First-principles data

r2SCAN run on CdHg5Te6 in P3m1, No. 156, -1.6% axial strain in the [0001] direction finished: lattice constant a = 4.671 Å, lattice constant c = 22.39 Å, density = 7.384 g/cm³, mean distance to the nearest neighbour = 2.835 Å, shortest distance from Te to its first shell of neighbours = 2.828 Å, longest distance from Te to its first shell of neighbours = 2.843 Å
rev-vdW-DF2 run on 3R-MoS2 in R3m finished: lattice constant a = 3.174 Å, lattice constant c = 18.45 Å, density = 4.956 g/cm³, mean distance to the nearest neighbour = 2.412 Å, shortest distance from S to its first shell of neighbours = 2.412 Å, longest distance from S to its first shell of neighbours = 2.413 Å [lab value: a = 3.16, c = 18.45 Å (rhombohedral), density = 5.0098 g/cm³ (3R, single crystal)]
r2SCAN run on In4NP2As in Cm finished: lattice constant a = 13.46 Å, lattice constant b = 4.046 Å, lattice constant c = 7.016 Å, density = 5.394 g/cm³, mean distance to the nearest neighbour = 2.376 Å, β of the conventional cell = 100.5 °
r2SCAN run on MoN in P6_3/mmc, No. 194, at a pressure of 1.5 GPa finished: lattice constant a = 2.842 Å, lattice constant c = 11.38 Å, density = 9.178 g/cm³, mean distance to the nearest neighbour = 2.153 Å, shortest distance from N to its first shell of neighbours = 2.135 Å, longest distance from N to its first shell of neighbours = 2.208 Å [lab value: MoN (hexagonal) at ambient pressure: density = 9.18 g/cm³ (theoretical density)]
r2SCAN run on NbIrCo in P6_3/mmc, No. 194, at a pressure of 4 GPa finished: lattice constant a = 4.213 Å, lattice constant c = 5.318 Å, density = 13.98 g/cm³, mean distance to the nearest neighbour = 2.508 Å, shortest distance from Co to its first shell of neighbours = 2.433 Å, longest distance from Co to its first shell of neighbours = 2.772 Å
r2SCAN run on TiO2(B) in C2/m, No. 12, +1% axial strain in the [001] direction finished: lattice constant a = 12.17 Å, lattice constant b = 3.725 Å, lattice constant c = 6.626 Å, density = 3.703 g/cm³, mean distance to the nearest neighbour = 1.850 Å, shortest distance from O to its first shell of neighbours = 1.767 Å [lab value: TiO2 (C2/m): a = 12.197, b = 3.754, c = 6.535 Å (on the paper's own axes); unstrained TiO2 (TiO2(B), monoclinic, C2/m): density = 3.73 g/cm³]
r2SCAN run on ordered Mg0.5Zn0.5O in R-3m, No. 166 finished: lattice constant a = 3.001 Å, lattice constant c = 14.63 Å, density = 5.315 g/cm³, mean distance to the nearest neighbour = 2.107 Å, shortest distance from Zn to its first shell of neighbours = 2.141 Å, longest distance from Zn to its first shell of neighbours = 2.141 Å
r2SCAN run on Pd2Si3 in P6_3/mmc, No. 194, -1.2% axial strain in the [0001] direction finished: lattice constant a = 3.875 Å, lattice constant c = 12.05 Å, density = 6.295 g/cm³, mean distance to the nearest neighbour = 2.451 Å, shortest distance from Si to its first shell of neighbours = 2.415 Å, longest distance from Si to its first shell of neighbours = 2.664 Å
PBEsol run on Rh3Ga in Pm-3m, No. 221 finished: lattice constant a = 3.789 Å, density = 11.55 g/cm³, mean distance to the nearest neighbour = 2.680 Å
r2SCAN run on FrLi3S2 in P-3m1 finished: lattice constant a = 5.953 Å, lattice constant c = 6.575 Å, density = 2.534 g/cm³, mean distance to the nearest neighbour = 2.509 Å, shortest distance from S to its first shell of neighbours = 2.228 Å, longest distance from S to its first shell of neighbours = 2.228 Å
r2SCAN run on ordered SnS1.75Se0.25 in R3m, No. 160, at a pressure of 3 GPa finished: lattice constant a = 7.300 Å, lattice constant c = 17.72 Å, density = 4.742 g/cm³, mean distance to the nearest neighbour = 2.565 Å, shortest distance from Se to its first shell of neighbours = 2.664 Å, longest distance from Se to its first shell of neighbours = 2.664 Å
HSE06 run on PbSnTe2 in R3m, No. 160, -1.2% axial strain in the [1-100] direction finished: lattice constant a = 4.411 Å, lattice constant c = 24.61 Å, density = 6.924 g/cm³, mean distance to the nearest neighbour = 3.047 Å, shortest distance from Te to its first shell of neighbours = 3.013 Å, longest distance from Te to its first shell of neighbours = 3.392 Å
r2SCAN run on Pd2In3 in P-3m1, No. 164, +2% axial strain in the [11-20] direction (remark: doubtful: the k-mesh, or the interpolation on it, may be too coarse) finished: lattice constant a = 4.548 Å, lattice constant c = 5.542 Å [lab value: unstrained Pd2In3 (D5_13 type, P-3m1): a = 4.53, c = 5.5 Å]
r2SCAN run on Ti3Cu in I4/mmm, No. 139 finished: lattice constant a = 3.844 Å, lattice constant c = 8.391 Å, density = 5.548 g/cm³, mean distance to the nearest neighbour = 2.718 Å
r2SCAN run on GaAl2NP2 in Imm2, No. 44, at a pressure of 6 GPa finished: lattice constant a = 3.573 Å, lattice constant b = 10.78 Å, lattice constant c = 4.969 Å, density = 3.463 g/cm³, mean distance to the nearest neighbour = 2.040 Å, shortest distance from Al to its first shell of neighbours = 1.861 Å
r2SCAN run on PbSnSSe in R3m, -1% biaxial strain in the (0001) plane finished: lattice constant a = 4.198 Å, density = 6.796 g/cm³
r2SCAN run on Li2H4O2BrI in Pmm2, No. 25, -1% axial strain in the [001] direction finished: lattice constant a = 4.226 Å, lattice constant b = 6.209 Å, lattice constant c = 5.406 Å, density = 3.005 g/cm³, mean distance to the nearest neighbour = 1.496 Å, shortest distance from Li to its first shell of neighbours = 2.030 Å
r2SCAN run on MgPt6Pd in Fm-3m, No. 225 finished: lattice constant a = 7.856 Å, density = 17.83 g/cm³, mean distance to the nearest neighbour = 2.777 Å
r2SCAN run on ordered Sc0.5Al0.5N in P-4m2, No. 115, biaxially strained by -2% in the (001) plane finished: lattice constant a = 3.196 Å, lattice constant c = 4.769 Å, density = 3.407 g/cm³, mean distance to the nearest neighbour = 1.958 Å, shortest distance from Sc to its first shell of neighbours = 2.074 Å, longest distance from Sc to its first shell of neighbours = 2.074 Å
rev-vdW-DF2 run on 2H-MoTe2 in P6_3/mmc, No. 194 finished: lattice constant a = 3.549 Å, lattice constant c = 14.10 Å, density = 7.581 g/cm³, mean distance to the nearest neighbour = 2.739 Å, shortest distance from Te to its first shell of neighbours = 2.739 Å, longest distance from Te to its first shell of neighbours = 2.739 Å [lab value: a = 3.522 Å (2H (α)), density = 7.7 g/cm³ (hexagonal, 298 K)]
HSE06+D3 run on CuC2N3 in Cmcm, No. 63 finished: lattice constant a = 3.573 Å, lattice constant b = 6.217 Å, lattice constant c = 15.64 Å, density = 2.477 g/cm³, mean distance to the nearest neighbour = 1.290 Å, shortest distance from N to its first shell of neighbours = 1.163 Å [lab value: a = 3.563, b = 6.111, c = 15.259 Å (293 K, powder X-ray diffraction, on the paper's own axes)]
PBEsol run on Mg2Cd2S3Te in Cmmm finished: lattice constant a = 7.780 Å, lattice constant b = 11.02 Å, lattice constant c = 3.865 Å, density = 4.982 g/cm³, mean distance to the nearest neighbour = 2.693 Å
r2SCAN run on CdZn3SeTe3 in Amm2, No. 38 finished: lattice constant a = 4.331 Å, lattice constant b = 8.631 Å, lattice constant c = 12.25 Å, density = 5.588 g/cm³, mean distance to the nearest neighbour = 2.579 Å, shortest distance from Cd to its first shell of neighbours = 2.663 Å
r2SCAN run on body-centered cubic Rb finished: lattice constant a = 5.740 Å, density = 1.500 g/cm³, mean distance to the nearest neighbour = 4.971 Å, shortest distance from Rb to another atom = 4.971 Å [lab value: a = 5.59 Å (bcc), density = 1.532 g/cm³ (body-centered cubic)]